First-principles data

DFT-PBEsol run on Co2 In1 Ni1 [#65] (remark: doubtful) finished: mean nearest-neighbour distance = 2.593 Å, b = 7.153 Å
DFT-PBEsol run on Ag4 S2 Se2 Sn1 [#113] (remark: doubtful) finished: DOS near EF (about ±0.4 eV) = 0.103 states/eV per atom
DFT-PBEsol run on Ge3 Si2 Sn1 [#119] finished: volume = 23.5 Å³/atom
DFT-PBEsol run on tetragonal GeO2 finished: mass density = 6.136 g/cm³, mean nearest-neighbour distance = 1.885 Å, cell parameter a = 4.430 Å, cell parameter along the c axis = 2.886 Å, shortest Ge–X distance (X any atom) = 1.885 Å [measured: density = 6.3 g/cm³ (tetragonal), a = 4.39, c = 2.86 Å (rutile)]
GFN1-xTB (tight binding) run on ordered AlP0.5As0.5 [#156] finished: elastic modulus C44 = 27.03 GPa, Poisson's ratio (Hill) = 0.293, calculated Vickers hardness (empirical relation) = 4.979 GPa, longitudinal sound velocity vl (polycrystalline) = 6.031 km s⁻¹, transverse acoustic velocity vT in polycrystalline form = 3.264 km s⁻¹, ΘD (elastic) = 390.4 K
PBE+D3 run on B1 In1 N1 P1 [#187] finished: volume = 18.0 Å³/atom
DFT (LDA) run on K1 Li1 Nb2 O6 [#146] finished: E_f = -2.88 eV atom⁻¹
PET-OMat-S (machine-learned potential) run on Cr1 N2 W1 [#44] finished: E_f = -0.45 eV atom⁻¹
SCAN run on In1 O4 P1 [#62], uniaxial strain ε = +2.4% along [010] finished: calculated energy gap = 3.52 eV [measured: unstrained In1 O4 P1 (orthorhombic, Cmcm): band gap = 4.5 eV]
PBE+U run on Mn2 O5 Sc1 [#63] finished: magnetic moment per atom = 0.88 μB/atom
DFT-PBEsol run on Ba2 Bi1 Nb1 O6 [#123], at 7.5 gigapascals finished: DOS near EF (about ±0.2 eV) = 0.139 states/eV per atom
DFT (r2SCAN) run on Ba2 O6 Sn1 Ti1 [#123], uniaxial strain ε = +1.2% along [001] finished: me* = 0.39 m_0
DFT (LDA) run on As1 Bi2 In2 Lu1 [#187] finished: DOS near EF (about ±0.2 eV) = 0.071 states/eV per atom
rSCAN run on cubic perovskite LaAlO3, (111) biaxial strain, ε = +2.4% (remark: doubtful) finished: directionally averaged hole effective mass (harmonic mean) = 0.937 m_0
DFT-PBE run on Co [#225] finished: B0 = 214 GPa [measured: bulk modulus = 182 GPa (300 K)]
MS2 run on ordered TaSe1.5S0.5, freestanding sheet finished: DOS near EF (about ±0.2 eV) = 0.695 states/eV per atom
DFT-PBE run on ordered Si0.5Ge0.5 [#12], (100) biaxial strain, ε = +1.5% finished: volume = 22.6 Å³/atom
DFT-PBEsol run on ordered W0.5Mo0.5N [#187], strained +2.4% in shear between [1-100] and [0001] finished: DOS near EF (about ±0.2 eV) = 0.430 states/eV per atom, strain energy = 5.491 meV/atom, shear stress = 7.204 GPa
PET-MAD-S 1.6 (machine-learned potential) run on Ru3 W2 [#139] finished: E_f = 0.21 eV atom⁻¹
PET-MAD-S 1.6+D3(BJ) (machine-learned potential) run on trigonal Te [P3221], -1.6% biaxial strain in the (0001) plane (remark: without LO-TO splitting) finished: ω_max(Γ) = 134 1/cm [measured: unstrained Te (P3221): highest zone-centre phonon = 141 cm⁻¹ (Raman at room temperature)]
PBE+D3(BJ) run on HfReS2Se2 [P-6m2], -1.2% biaxial strain in the (0001) plane finished: DOS near EF (about ±0.2 eV) = 0.467 states/eV per atom
GLLB-SC run on wurtzite AlSb, (0001) biaxial strain, ε = -1.5% finished: calculated energy gap = 1.83 eV [measured: unstrained AlSb (F-43m): band gap = 1.58 eV (indirect)]
MACE-MPA-0 (machine-learned potential) run on Cd2InGa3O8 [R-3m], +1.2% biaxial strain in the (0001) plane finished: volume = 12.7 Å³/atom
DFT (r2SCAN) run on Ca1 P2 Pd2 [#139] finished: DOS near EF (about ±0.2 eV) = 0.357 states/eV per atom
DFT-PBEsol run on Ir1 Li2 O6 Re1 [#146], +2% biaxial (0001) strain at constant perpendicular cell length finished: mean nearest-neighbour distance = 1.939 Å, shortest Li–X distance (X in the first shell) = 1.986 Å, longest Li–X distance (X = first-shell neighbor) = 1.995 Å
LAK run on Se6 Sn2 Ti1, freestanding sheet, uniaxial Δa/a0 = -1.5%, with a the shortest lattice vector (remark: doubtful: the result may owe much to the strain of another method's geometry) finished: CBM depth below vacuum = 5.70 eV
DFT-PBE run on ordered In0.875Al0.125N [#6], (001) biaxial strain, ε = +0.5% finished: volume = 15.4 Å³/atom
DFT-PBEsol run on Au4Ag5Sb3 [P3m1] finished: calculated energy gap = 0.00 eV
DFT (r2SCAN) run on Cl1 H2 Lu1 [#191] (remark: doubtful: the gap is so narrow that the bands may be inverted) finished: directionally averaged hole effective mass (harmonic mean) = 0.098 m_0
DFT (LDA) run on Br6 Cs2 Cu1 Pb1 [#225] (remark: doubtful: it includes the strain energy of another functional's geometry) finished: E_f = -1.36 eV atom⁻¹
DFT-PBEsol run on In2Ga2SSe3, sheet finished: calculated minimum direct band gap = 1.886 eV
DFT-PBE run on Au2 Ca2 Pb1 [#127] finished: DOS near EF (about ±0.2 eV) = 0.412 states/eV per atom